Ni3Au4 [Cm], no spin by DFT (LDA) => density of states N(E) averaged over approximately EF ± 0.4 eV 1.344 states/eV per atom
HgMnTe2 [Pmmm] by DFT (PBEsol) => density of states N(E) averaged over approximately EF ± 0.4 eV 0.351 states/eV per atom, largest local magnetic moment (spin contribution) 4.011 μB
orthorhombic TiNiSi [Pnma] by rev-vdW-DF2 => density of states N(E) averaged over approximately EF ± 0.4 eV 0.534 states/eV per atom
RuCuAl2 [Cmmm], -1.5% biaxial strain in the (100) plane by SCAN => density of states N(E) averaged over approximately EF ± 0.4 eV 0.282 states/eV per atom
ZrTi2N3 [C2/m], Immm order by LAK => density of states N(E) averaged over approximately EF ± 0.4 eV 0.417 states/eV per atom
NbVWS8 [Cm] by rev-vdW-DF2 => density of states N(E) averaged over approximately EF ± 0.4 eV 0.315 states/eV per atom
NbW2MoSe8 [P-6m2], on the lattice of NbW2MoS8 by DFT (r2SCAN) => density of states N(E) averaged over approximately EF ± 0.4 eV 0.211 states/eV per atom
PbGeSi [P3m1] by DFT (PBEsol) => density of states N(E) averaged over approximately EF ± 0.4 eV 0.205 states/eV per atom
Fe2PdNiB2 [Cm] by DFT (PBEsol) => density of states N(E) averaged over approximately EF ± 0.4 eV 0.741 states/eV per atom, spin polarization ratio near the Fermi energy -35.05 %, largest local magnetic moment (spin contribution) 2.285 μB
Ta3Nb5N8 [Imm2], -2.4% uniaxial strain along [001] by DFT (PBE) => density of states N(E) averaged over approximately EF ± 0.4 eV 0.183 states/eV per atom, strain energy per atom 10.40 meV per atom, uniaxial tensile stress (negative in compression) -12.80 GPa
Ta3NbN4 [C2/m] by DFT (r2SCAN) => density of states N(E) averaged over approximately EF ± 0.4 eV 0.147 states/eV per atom, energy difference ΔE with respect to the Imm2 ordered configuration -0.510 meV per atom
L10 CoPt [P4/mmm], spins ferromagnetic by DFT (PBEsol) => density of states N(E) averaged over approximately EF ± 0.4 eV 1.170 states/eV per atom, spin polarization ratio near the Fermi energy -55.37 %, largest local magnetic moment (spin contribution) 1.855 μB; vs measured: CoPt (P4/mmm): ordered moment = 1.7 μB (for Co, on a powder)
GaAl2B3N6 [P3m1] by r2SCAN+rVV10 => density of states N(E) averaged over approximately EF ± 0.4 eV 0.038 states/eV per atom
Hf2Zr4CS5 [P3m1] by DFT (PBEsol) => density of states N(E) averaged over approximately EF ± 0.4 eV 0.524 states/eV per atom
NbWMo2S8 [P3m1] by DFT (r2SCAN) (remark: doubtful) => density of states N(E) averaged over approximately EF ± 0.4 eV 0.181 states/eV per atom
Au3InBi4 [P-3m1] by PW91 => density of states N(E) averaged over approximately EF ± 0.4 eV 0.428 states/eV per atom